First-principles data

According to rigid-ion Morse (force field), zinc aluminate spinel (Fd-3m) (-2% biaxial strain parallel to (110)) has an average volume per atom of 9.1 A^3/atom. In the lab, unstrained ZnAl2O4 (Fd-3m) shows a volume of 9.46 Å³/atom (diffraction).